Simulation summary

Ca₃NP (P6₃/mmc) by hybrid DFT (HSE06) -> volume per atom 21.4 Å³ per atom; vs measured: Ca3NP (Pm-3m): volume 21.16 Å³/atom (diffraction)
PbPtS₃Se (C2/m) by DFT-PBEsol (remark: without LO-TO splitting) -> top zone-centre optical mode 327 cm⁻¹
YSc₅AlN₇ (R3m), -1% uniaxial strain along [1-100] by MACE-MPA-0 (machine-learned potential) -> frequency of the lowest Γ-point optical mode (negative values denote imaginary frequencies) 85.29 cm⁻¹
NaZn₂GaO₄ (I4̄2m) by WC -> calculated electronic band gap 1.59 eV
MnNi2 (C2/m) by DFT-PBEsol (remark: not the ground state) -> ΔHf -0.02 eV per atom
HfCo₂Ga (Fm3̄m) by MACE-MPA-0 (machine-learned potential) -> frequency of the lowest Γ-point optical mode (negative values denote imaginary frequencies) 183.4 cm⁻¹
GaSnIO6 (P312) by DFT (r2SCAN) -> frequency of the lowest Γ-point optical mode (negative values denote imaginary frequencies) 51.93 cm⁻¹, orientationally averaged electronic relative permittivity εr,∞ 5.031, static refractive index n(0) averaged over directions 2.243
Nb₇Au (P4/mmm) by mBEEF -> density of states within about 0.2 eV of the Fermi energy 0.839 states/eV per atom
Ca₃CdO₄ (Pm3̄m) by DFT (LDA) -> CBM effective mass 0.23 m₀
HfTiSi (P4/nmm), +2.4% uniaxial strain along [110] by DFT (LDA) -> calculated electronic band gap 0.00 eV
LiLuPtSn (F4̄3m) by hybrid DFT (HSE06) -> ΔHf -1.05 eV per atom
ordered Mg₀.₅Zn₀.₅S (Pmc2₁) by DFT (r2SCAN) -> volume per atom 21.1 Å³ per atom
Rh3Al2In (P4/mmm) by DFT (r2SCAN) -> ρph(300 K) in the ab plane 6.208 uOhm cm, c-axis ρe-ph at 300 K 6.133 uOhm cm, λep 0.194, electron mean free path at 300 K 36.17 nm
NaLi₂N (I4̄m2) by DFT (r2SCAN) -> hole effective mass mh* harmonically averaged over directions 1.875 m₀
Fe₅Al₃ (Im3̄m) by DFT-PBEsol -> frequency of the lowest Γ-point optical mode (negative values denote imaginary frequencies) 137.4 cm⁻¹
MgBaSi (P4/nmm) by DFT-PBEsol -> mean NN distance 2.837 Å, lattice constant c 8.033 Å; vs measured: a = 4.61, c = 7.87 Å (anti-PbFCl type)